ZnCd3S4 (Cm) was studied in B3LYP, where its calculated widest gap in the density of states around EF equals 2.622 eV and its calculated energy separation between the highest filled and lowest empty states equals 2.622 eV.

ordered ZrGe0.5Si0.5O4 (I-4) was studied in HSE06@PBE, where its calculated widest gap in the density of states around EF equals 6.219 eV and its calculated energy separation between the highest filled and lowest empty states equals 6.219 eV.

Ag on the Si site (Ag(Si)) in ordered Ge0.5Si0.5O2 (Cmmm) (1 out of 4) was studied in B3LYP, where its calculated widest gap in the density of states around EF equals 1.730 eV and its calculated energy separation between the highest filled and lowest empty states equals 0.000 eV.

Pb on the Ga site (Pb(Ga)) in ordered ScIn0.5Ga0.5O3 (R3) (1 out of 4) was studied in HSE06, where its calculated widest gap in the density of states around EF equals 1.972 eV, its calculated energy separation between the highest filled and lowest empty states equals 1.082 eV, its net μ_spin per cell equals 1 μ_B and its largest local spin magnetic moment μ_spin equals 0.278 μ_B.

InGa2Al3N6 (P3m1) was studied in HSE06@PBE, where its calculated widest gap in the density of states around EF equals 2.395 eV and its calculated energy separation between the highest filled and lowest empty states equals 2.395 eV.

B on the C site (B(C)) (site 2 of 2) in 4H-SiC (P63mc) (1 out of 16) was studied in PBEsol, where its calculated widest gap in the density of states around EF equals 1.424 eV and its calculated energy separation between the highest filled and lowest empty states equals 0.000 eV. As measured, undoped SiC (4H, P63mc) has a band gap of 3.2 eV (scanning tunnelling spectroscopy).

A neutral Mg-on-Hg antisite defect (Mg(Hg)) in Hg1 Mg2 Se1 Te2 (I-4m2) ((001) biaxial strain ε = +2.4% (indexed on the ordered crystal's axes), 30 atoms per cell) was studied in HSE06@PBE, where its calculated widest gap in the density of states around EF equals 1.883 eV and its calculated energy separation between the highest filled and lowest empty states equals 1.883 eV.

Ca1 Mg1 O4 (P21/c) was studied in PBE0@PBE, where its calculated widest gap in the density of states around EF equals 6.619 eV and its calculated energy separation between the highest filled and lowest empty states equals 6.619 eV.